| Formula | Space group | System | experimental value | Functional | Volume per atom [A^3/atom] |
|---|---|---|---|---|---|
| Tl2IBr | R-3m | - | - | r²SCAN+rVV10 | 38.8 |
| magnesium technetium phosphide (MgTcP) | P4/nmm, #129 | - | - | DFT-r2SCAN | 16.1 |
| Li3Ca2SbO6 | C2/m | - | - | r²SCAN+rVV10 | 11.4 |
| barium lanthanum gallium oxide (Ba$_{2}$LaGaO$_{5}$) | Ama2, #40 | - | - | DFT-r2SCAN | 16.3 |
| ordered Hg$_{0.5}$Zn$_{0.5}$Se | I$\bar{4}$2d, #122 | - | - | r²SCAN+rVV10 | 25.4 |
| Mg-Rh compound Mg$_{2}$Rh | I4/mmm, #139 | - | - | r²SCAN+rVV10 | 16.7 |
| bismuth chloride | P6$_{3}$/m, #176 | NM calculation | BiCl3 (Pna21): volume = 27.58 Å³/atom (diffraction) | r²SCAN+rVV10 | 25.1 |
| Y-Hg-Tl-Pb compound YHgTlPb | Pmmm, #47 | - | - | DFT-r2SCAN | 26.1 |
| magnesium silver phosphide (MgAgP) | F$\bar{4}$3m, #216 | - | - | DFT-r2SCAN | 18.9 |
| silver gallium oxide (Ag$_{6}$GaO$_{2}$) | P$\bar{3}$m1, #164 | NM calculation | - | DFT-r2SCAN | 15.0 |
| strontium tin germanide (SrSnGe) | Cmcm, #63 | - | - | DFT-r2SCAN | 29.6 |
| Sr-Mg-Cd compound SrMg$_{2}$Cd | Cmcm, #63 | - | - | DFT-r2SCAN | 28.7 |